Within GGA-PBEsol, ZrVN2 (Pmma, no. 51) is found to have an incompressibility of 277 GPa.
Within r2SCAN meta-GGA, fluorite-type LaH2 (Fm-3m) (+3% biaxial strain in the (110) plane, other dimensions held) is found to have a mean nearest-neighbour (NN) spacing of 2.491 Å, a shortest bond length from La to its first coordination sphere of 2.491 Å and a longest center-to-vertex distance in the La coordination polyhedron of 2.515 Å.
SnInAsSe (P3m1, no. 156) was studied in PET-OMAD-S+D3(BJ) (machine-learned potential), where its mean atomic volume equals 26.5 Å3/atom.
In the lab, unstrained AgAlSe2 (I-42d) shows a band gap of 2.55 eV. AgAlSe2 (P3m1, no. 156) (+1.5% uniaxial strain parallel to [1-100]) was studied in PBE0, where its calculated min. direct gap equals 2.674 eV, its strain energy equals 1.118 meV per atom and its uniaxial stress (tension positive) equals 1.084 GPa.
Experiment gives Al2O3 (α, R-3c) a band gap of 8.7 eV (single crystal). Al2O3 (P63/mmc, no. 194) was studied in HSE06 hybrid DFT, where its calculated min. direct gap equals 6.187 eV.
V2Ag3Au5 (Amm2) was studied in AM05 (remark: doubtful: it includes the strain energy of another functional's geometry), where its ΔE_mix vs. I4/mmm VAu4 and I4/mmm VAg4 equals 19.77 meV per atom.
InGa2Si (Pmmm) was studied in r2SCAN meta-GGA, where its formation enthalpy equals 0.24 eV atom⁻¹.
Within GGA-PBEsol, AcZn2VN4 (I-42m, no. 121) (-1% uniaxial strain parallel to [001]) is found to have a softest optical mode frequency at q = 0 (negative if unstable) of 134.1 1/cm, an average ε∞ of 9.407 and an orientationally averaged refractive index in the long-wavelength limit of 3.067.